Computed values

wurtzite CdSe [P63mc] by PBEsol → V/N 28.3 Å³/atom; vs expt.: volume 28.05 Å³/atom (diffraction)
Sn2S3Se, nanosheet by HSE06@PBE → theoretical bandgap 1.83 eV
orthorhombic Ge5Si9 [Imm2] by PBEsol → maximum distance from Ge to its first-shell neighbors 2.429 Å
orthorhombic K2MnAlF7 [Imma] by r2SCAN → largest single-site spin moment (m_max) 4.630 Bohr magnetons
pyrophanite (TiMnO3) [R-3] by PBE (remark: not the ground state) → largest single-site spin moment (m_max) 4.452 Bohr magnetons; vs expt.: ordered moment 4.55 μB (I, for Mn, neutron diffraction)
rhombohedral Zn2ScAl3O8 [R-3m] by PBEsol → ΔHf -2.74 eV atom⁻¹
HfZrTi2N4 [Pmmm] by SevenNet-l3i5 (machine-learned potential) (remark: without LO-TO splitting) → highest Γ-point phonon frequency 573 cm-1
trigonal NiAgCu [P3m1] by r2SCAN → net spin moment 0.15 μ_B/atom
tetragonal SnWO5 [I4mm] by PBEsol → unit-cell edge length a 5.300 Å, lattice parameter c 9.314 Å, crystallographic density Dx 4.856 g/cm3, average nearest-neighbor distance 1.860 Å
monoclinic AgAlSSe [Cc] by mBJ → electron effective mass m* 0.25 mₑ
trigonal Bi4NI [P3m1] by rev-vdW-DF2 → V/N 28.7 Å³/atom
KLaSn2O6 [P4/mmm], +1.6% biaxial strain in the (100) plane by MACE-MPA-0 (machine-learned potential) → V/N 14.1 Å³/atom